[DFT-PBEsol] RuPt2NiSi4 in Pm: density ρ = 9.979 g/cm3, mean NN distance = 2.379 Å, cell length a = 5.452 Å, length of lattice vector b = 3.326 Å, lattice constant c = 6.078 Å, conventional-cell β = 90.06 degrees
[revPBE] hexagonal GaN: volume per atom = 12.1 Å³ per atom; vs expt.: volume 11.52 Å³/atom (diffraction)
[revTPSS] paraelectric hexagonal YMnO3 in P63/mmc: maximum site-projected spin moment = 3.718 μB; vs expt.: YMnO3 (hexagonal, P63cm): ordered moment 3.3 μB (for Mn, 10 K, neutron powder diffraction)
[PBE+D3(BJ)] Pt₃Ti₂Se₁₀ in P3̄m1 (remark: doubtful): N(E) within ~0.4 eV of E_F = 0.305 states/eV per atom
[DFT (LDA)] SnPbSr₂O₆ in P4/mmm: cell length a = 4.109 Å, lattice constant c = 8.229 Å, density ρ = 7.138 g/cm3, mean NN distance = 2.198 Å
[DFT-PBEsol] Al₂InSc₂N₅ in R3m: harmonic average of the effective mass of holes over crystal directions = 0.622 mₑ
[DFT-PBE] Ga₂Mn₃Lu₃Si in P6̄, ferromagnetic (remark: doubtful: it includes the strain energy of another functional's geometry): enthalpy of formation = -0.36 eV atom⁻¹
[rigid-ion Morse (force field)] Zr₂SrBaO₆ in Amm2, [001] axis strained uniaxially by +2.4% (remark: doubtful): volume per atom = 14.7 Å³ per atom
[GFN1-xTB (tight binding)] wurtzite GaAs in P6₃mc: volume per atom = 24.1 Å³ per atom; vs expt.: GaAs (F-43m): volume 22.59 Å³/atom (diffraction)
[PBE+U] SnCo₄Li₃O₈ in C2/m: cell length a = 10.29 Å, length of lattice vector b = 6.101 Å, lattice constant c = 6.079 Å, conventional-cell β = 125.2 degrees
[GFN1-xTB (tight binding)] SiGe in P-6m2, -1.5% biaxial strain in the (10-10) plane (remark: without LO-TO splitting): highest optical phonon frequency at Γ = 401 cm⁻¹; vs expt.: Si0.5Ge0.5 (diamond-type random alloy, Fd-3m): highest zone-centre phonon 490 cm⁻¹ (film, 300 K, Raman scattering)
[SevenNet-0 (machine-learned potential)] ZnMg₆S₇ in R3̄m: lowest Γ-point phonon frequency excluding acoustic modes (imaginary reported as negative) = 48.22 cm⁻¹
[DFT-PBEsol] TiPbO₂Se in P4mm: B_0 = 100 GPa
[DFT-PBEsol] CsPbI2Br in P4/mmm, at 1 GPa: volume per atom = 43.9 Å³ per atom; vs expt.: CsPbI2Br (P21/m) at ambient pressure: volume 48.16 Å³/atom (295 K, diffraction)
[rev-vdW-DF2] NiMnCl₂I₂ in Cm, [001] axis strained uniaxially by +2.4%: maximum site-projected spin moment = 4.356 μB, E_strained − E_unstrained = 2.048 meV per atom, σ (uniaxial, tension positive) = 1.179 GPa
[DFT-PBEsol] Sn₂ZnMgO₆ in R3: harmonic average of the effective mass of holes over crystal directions = 2.003 mₑ
[WC] Al₂CaS₄ in Fd3̄m: volume per atom = 20.8 Å³ per atom
[DFT-PBE] SnRbCsCl₆ in F4̄3m (remark: doubtful): harmonic average of the effective mass of holes over crystal directions = 2.037 mₑ
[PET-OMat-S (machine-learned potential)] FeZn in Pm-3m (remark: doubtful: the cell is unstable against strain in DFT): elastic modulus C11 = 59.96 GPa, elastic modulus C12 = 126.5 GPa, elastic modulus C44 = 100.4 GPa
[DFT-PBE] Mg3Cd3Cu2O8 in Pmm2: enthalpy of formation = -1.45 eV atom⁻¹
[DFT-PBEsol] W₂SeO₉ in Cmmm (remark: doubtful: it includes the strain energy of another functional's geometry): enthalpy of formation = -1.56 eV atom⁻¹
[DFT-PBEsol] TiZrBa₂O₆ in Fm3̄m, +3% (001) biaxial strain: E_strained − E_unstrained = 24.90 meV per atom, direction-averaged in-plane stress σ_ip (positive for tension) = 9.222 GPa
[DFT-r2SCAN] Zr₃HfN₄ in P3̄m1, P3̄m1 atomic arrangement with 12% mixed pairs: volume per atom = 11.9 Å³ per atom
[DFT-r2SCAN] AlGaIn₂P₄ in P4̄m2, -0.5% (001) biaxial strain: ε_zz (z normal to the (001) plane) = 0.516 %
[EDIP (force field)] 6H-SiC, -2.4% (112̄0) biaxial strain: E_strained − E_unstrained = 18.52 meV per atom, direction-averaged in-plane stress σ_ip (positive for tension) = -12.01 GPa
[SevenNet-0 (machine-learned potential)] InCu₂ScO₄ in P2/m, (001)-plane biaxial strain: +1%, cell clamped out of plane: E_strained − E_unstrained = 2.092 meV per atom, direction-averaged in-plane stress σ_ip (positive for tension) = 2.411 GPa
[rev-vdW-DF2] Zn₂Sb₂O₅ in P3̄m1: volume per atom = 13.2 Å³ per atom
[DFT-r2SCAN] Ge₂TeSe, two-dimensional (2D) nanosheet (remark: doubtful): ionization potential (IP) = 4.48 eV
[DFT-PBE] GeSiN₂O in Cm, [010] axis strained uniaxially by +3%: harmonic average of the effective mass of holes over crystal directions = 2.436 mₑ, σ (uniaxial, tension positive) = 6.213 GPa
[DFT (LDA)] Mo₃TaS₅Te₃ in Pm, [100] axis strained uniaxially by +2.4%: N(E) within ~0.4 eV of E_F = 0.304 states/eV per atom
[DFT-HSE06] MoSe₂, two-dimensional (2D) nanosheet, both in-plane lattice constants changed by +1.5% (remark: doubtful): WF = 5.52 eV
[DFT-PBEsol] NbScO₄ in P4̄m2, 12 GPa (remark: doubtful): electron effective mass = 0.58 mₑ